[r2SCAN meta-GGA] vanadium dioxide (No. 148): formation enthalpy = -2.5 eV/atom [measured: VO2 (P21/c): formation enthalpy -713 kJ/mol (298 K)]
[HSE06 hybrid DFT] thallium cadmium fluoride (No. 167): formation enthalpy = -2.1 eV/atom
[HSE06 hybrid DFT] MgCoFeO4 (No. 74): formation enthalpy = -1.9 eV/atom
[r2SCAN meta-GGA] MnHg4 (No. 12): formation enthalpy = 0.1 eV/atom
[r²SCAN+U] BiCoF6 (No. 2): V/N = 15 Å³ per atom
[r2SCAN meta-GGA] Ni3Zn2B (No. 71): V/N = 11 Å³ per atom
[r²SCAN+rVV10] Ni2PdF6 (No. 162): magnetization M = 0.2 μB/atom
[r2SCAN meta-GGA] Ti9N (No. 182): D_calc = 4.63 g/cm³, energy above the convex hull of competing phases = 22 meV/atom, crystal binding energy relative to isolated atoms = 5.11 eV/atom, electronic density of states at the Fermi level N(EF) = 0.82 per eV per atom
[r2SCAN meta-GGA] Li2NdTl (No. 225): shear modulus = 32.3 GPa, elastic modulus = 78 GPa
[r2SCAN meta-GGA] LiLaB2O5 (No. 20): V/N = 11 Å³ per atom
[r²SCAN+rVV10] CaBiO2I (No. 63): magnetization M = 0.0 μB/atom
[r²SCANh] BiHfO3Br (No. 12): theoretical bandgap = 4.0 eV
[r2SCAN meta-GGA] Li3Ga2H8(BH4) (No. 1): formation enthalpy = -0.2 eV/atom
[r2SCAN meta-GGA] WMoF6 (P31c): V/N = 14 Å³ per atom
[a learned potential, on a structure that the potential relaxed and DFT didn't] Ti8P15 (No. 6): volume after relaxation with a machine-learning interatomic potential instead of DFT = 14.41 Å³ per atom, MLIP formation energy (MLIP-relaxed structure, no DFT relaxation) = -0.844 eV/atom, MLIP energy above competing phases (MLIP-relaxed structure, no DFT relaxation) = 38 meV/atom
[GGA-PBE] sodium fluoborate (No. 216): V/N = 15 Å³ per atom [measured: NaBF4 (Cmcm): volume 12.11 Å³/atom (diffraction)]
[r²SCAN+rVV10] Na2CaSb2 (No. 127): D_calc = 3.55 g/cm³, energy above the convex hull of competing phases = 136 meV/atom, crystal binding energy relative to isolated atoms = 2.63 eV/atom
[r²SCAN+U] Ba2YMoO6 (No. 71): formation enthalpy = -3.1 eV/atom
[r2SCAN meta-GGA] Sr2AuIn7 (No. 99): magnetization M = 0.0 μB/atom
[GW (G0W0 from r²SCAN)] PtI3Cl (No. 9), start: r²SCAN: theoretical bandgap = 1.4 eV
[r2SCAN meta-GGA] Mg2NiSi (No. 194): V/N = 16 Å³ per atom
[GGA-PBE] Co2Be7Si2 (P3m1): magnetization M = 0.0 μB/atom
[r2SCAN meta-GGA] TaV2B2 (No. 127): V/N = 11 Å³ per atom
[HSEsol] thallium lead trichloride (No. 161): formation enthalpy = -1.1 eV/atom